Calculated properties

crystal & space group & case & method & remark & result & lab value \\
\hline
WPt5Al4 & P4/mmm & - & LDA & doubtful: it includes the strain energy of another functional's geometry & enthalpy of formation -0.75 eV per atom & - \\
SnSi$_{3}$ & #166 & -1.5% biaxial strain parallel to (0001) & PBEsol & without LO-TO splitting & ω$_{max}$(Γ) 478 cm^-1 & - \\
FeRhF6 & R-3 & - & PBEsol & - & G$_{H}$ 33.96 GPa; Young's modulus (Voigt–Reuss–Hill average) 76.29 GPa; elastic modulus C$_{11}$ 69.07 GPa; elastic modulus C$_{12}$ -9.76 GPa; elastic modulus C$_{13}$ 32.03 GPa; elastic modulus C$_{33}$ 94.82 GPa & - \\
La$_{3}$As$_{2}$Sb & #164 & - & r2SCAN & - & DOS within ~0.2 eV of E$_{F}$ 0.065 states/eV per atom & - \\
CaAg$_{2}$S$_{2}$ & #164 & - & SevenNet-l3i5 (machine-learned potential) & - & cell volume per atom 21.2 Å3/atom & - \\
InAlPSb & #26 & - & PBEsol & - & cell volume per atom 26.9 Å3/atom & - \\
Ba$_{2}$ZrTiN$_{4}$ & #99 & - & PBEsol & - & electron effective mass 0.25 m_0 & - \\
Y$_{3}$PtAl$_{3}$Si$_{2}$ & #189 & - & WC & - & cell volume per atom 19.0 Å3/atom & - \\
Ag$_{2}$CdI$_{4}$ (silver cadmium iodide) & #121 & -1.2% biaxial strain parallel to (100) & PBEsol & - & calculated electronic band gap 1.63 eV & - \\
BaYAu$_{2}$ & #123 & - & AM05 & - & average v$_{F}$ 4.689 10⁵ m/s & - \\
NaSbS$_{3}$ & #36 & - & r2SCAN+D3(BJ) & doubtful: it relaxed to a cell whose proportions differ from the given one's by over 8% & enthalpy of formation -0.51 eV per atom & - \\
MgHg$_{4}$Se$_{2}$Te$_{3}$ & #160 & - & r2SCAN & - & volumetric mass density 6.940 g/cm³; average nearest-neighbor distance 2.744 angstrom; cell length a 4.531 angstrom; c-axis lattice parameter 55.22 angstrom; Mg-site bond length averaged over the 4 nearest neighbours 2.781 angstrom & - \\
ZnCN$_{2}$ (zinc cyanamide) & #166 & - & LDA & - & electron effective mass 0.67 m_0 & - \\
CuAlS2 & P63/mmc & - & PBEsol & - & lowest zone-center optical phonon frequency (negative if imaginary) 22.32 cm^-1; average high-frequency dielectric constant 7.083; orientationally averaged refractive index in the long-wavelength limit 2.661 & CuAlS2 (chalcopyrite, I-42d): refractive index 2.4 \\
ZnBiInS$_{4}$ & #74 & - & PBEsol & - & G$_{H}$ 23.93 GPa; Young's modulus (Voigt–Reuss–Hill average) 64.44 GPa; ν (Hill average) 0.346; polycrystalline P-wave velocity 4.351 km s⁻¹; aggregate shear-wave velocity V$_{S}$ 2.110 km s⁻¹ & - \\
LaYNiCu & Amm2 & - & PBEsol & - & polycrystalline P-wave velocity 3.661 km s⁻¹; aggregate shear-wave velocity V$_{S}$ 1.689 km s⁻¹; elastic-constant Debye temperature T$_{D}$ 204.0 K & - \\
ZrTi$_{2}$S$_{5}$Se & #156 & - & LDA & - & cell volume per atom 19.0 Å3/atom & - \\
Rb$_{2}$SnMg$_{2}$Te$_{4}$ & #12 & - & MS0 & - & calculated electronic band gap 1.31 eV & - \\
SrCa3S4 & P4/mmm & -0.75% uniaxial strain along [110] & r2SCAN & - & cell volume per atom 24.2 Å3/atom & - \\
AlZr$_{2}$Au$_{3}$ & #123 & - & EAM (force field) & - & G$_{H}$ 18.95 GPa; Young's modulus (Voigt–Reuss–Hill average) 53.79 GPa; elastic modulus C$_{11}$ 134.2 GPa; elastic modulus C$_{12}$ 88.76 GPa; elastic modulus C$_{13}$ 108.7 GPa; elastic modulus C$_{33}$ 118.3 GPa & - \\
Ag$_{3}$Si$_{2}$ & #166 & - & SevenNet-l3i5 (machine-learned potential) & - & elastic modulus C$_{44}$ 9.20 GPa; ν (Hill average) 0.433; polycrystalline P-wave velocity 3.670 km s⁻¹; aggregate shear-wave velocity V$_{S}$ 1.260 km s⁻¹; elastic-constant Debye temperature T$_{D}$ 166.0 K & - \\
W$_{2}$GeSi & #225 & - & MACE-MPA-0 (machine-learned potential) & without LO-TO splitting & ω$_{max}$(Γ) 225 cm^-1 & - \\
cubic boron phosphide & - & -2% uniaxial deformation along [110] & optPBE-vdW & - & cell volume per atom 11.7 Å3/atom & unstrained BP (F-43m): volume 11.77 Å³/atom (diffraction) \\
Pd$_{2}$Si$_{3}$ & #194 & -1.2% uniaxial deformation along [0001] & r2SCAN & - & cell length a 3.875 angstrom; c-axis lattice parameter 12.05 angstrom; volumetric mass density 6.295 g/cm³; average nearest-neighbor distance 2.451 angstrom; shortest Si–X distance (X in the first shell) 2.415 angstrom; maximum distance from Si to its first-shell neighbors 2.664 angstrom & - \\